First-principles data

r2SCAN gives monoclinic ordered Sr₀.₂₅Ca₁.₇₅Zr₃O₈ in Cm, #8 a shear modulus of 51 GPa and an elastic modulus of 135 GPa.
r2SCAN predicts that tetragonal NbGeSb in P4/nmm, #129 has a shear modulus of 92 GPa and an elastic modulus of 224 GPa.
r2SCAN+U gives orthorhombic CaBiVO₅ (calcium bismuth vanadium oxide) in Pbca, #61 a shear modulus of 38 GPa and an elastic modulus of 98 GPa.
r2SCAN predicts that monoclinic RbCu₂Sb₂ (rubidium copper antimonide) in C2/m, #12 has a shear modulus of 17 GPa and an elastic modulus of 44 GPa.
r2SCAN+rVV10 predicts that orthorhombic Ag₂GeTe₂Se in Imm2, #44 has a shear modulus of 12 GPa and an elastic modulus of 33 GPa.
r2SCAN+rVV10 gives monoclinic Cu₆Sn₅ a shear modulus of 46 GPa and an elastic modulus of 120 GPa. As measured, Cu6Sn5 (C2/c) has a shear modulus of 32.68 GPa (293 K, from Young's modulus and Poisson's ratio measured in compression) and a Young's modulus of 85.56 GPa (293 K, static compression test).
r2SCAN predicts that V2Rh5Ge in Cmmm has a shear modulus of 111 GPa and an elastic modulus of 288 GPa.
r2SCAN+rVV10 predicts that CaGa2Se4 in P-3m1 has a shear modulus of 19 GPa and an elastic modulus of 48 GPa.
r2SCAN gives orthorhombic Ta-Nb compound Ta₂Nb in Fmmm, #69 a shear modulus of 54 GPa and an elastic modulus of 148 GPa.
r2SCAN gives orthorhombic CaRh₃Si₂ (calcium rhodium silicide) in Imma, #74 a shear modulus of 89 GPa and an elastic modulus of 226 GPa.
r2SCAN gives tetragonal Y-Zr-Rh compound Y₄ZrRh₅ in P4/mmm, #123 a shear modulus of 36 GPa and an elastic modulus of 98 GPa.
r2SCAN gives monoclinic Ba₃Cu₄Sb₄ (barium copper antimonide) in C2/m, #12 a shear modulus of 30 GPa and an elastic modulus of 76 GPa.
r2SCAN predicts that hexagonal Zr₄AlSnC₂ (zirconium aluminum tin carbide) in P6̄m2, #187 has a shear modulus of 95 GPa and an elastic modulus of 231 GPa.
r2SCAN gives Y3Mg2Ru in Cmmm a shear modulus of 29 GPa and an elastic modulus of 73 GPa.
r2SCAN gives Ti2Ni2Ga in P42/mnm a shear modulus of 60 GPa and an elastic modulus of 161 GPa.
r2SCAN gives Ni15Si24Bi in P3m1 a shear modulus of 62 GPa and an elastic modulus of 165 GPa.
r2SCAN+U gives Y4Ti3SnO14 in R-3m a shear modulus of 108 GPa and an elastic modulus of 275 GPa.
r2SCAN+rVV10 predicts that rhombohedral BiAlO₃ in R3c, #161 has a shear modulus of 79 GPa and an elastic modulus of 200 GPa.
PBEsol gives monoclinic Mn-Fe-Co-Al compound Mn₉FeCo₈Al₁₈ in C2/m, #12 a shear modulus of 106 GPa and an elastic modulus of 263 GPa.
r2SCAN predicts that tetragonal Fe-Rh-Ga compound FeRh₅Ga₄ in P4/mmm, #123 has a shear modulus of 82 GPa and an elastic modulus of 218 GPa.
r2SCAN+rVV10 predicts that monoclinic Y₂IrO₆ (yttrium iridium oxide) in P2₁/c, #14 has a shear modulus of 46 GPa and an elastic modulus of 118 GPa.
r2SCAN+rVV10 gives ZrCoGa5 in P4/mmm a shear modulus of 67 GPa and an elastic modulus of 170 GPa.
r2SCAN+rVV10 gives LaYO2(O2) in Cm a shear modulus of 59 GPa and an elastic modulus of 155 GPa.
r2SCAN predicts that tetragonal Sc-Ni-Ru compound Sc₄Ni₃Ru in P4/mmm, #123 has a shear modulus of 51 GPa and an elastic modulus of 135 GPa.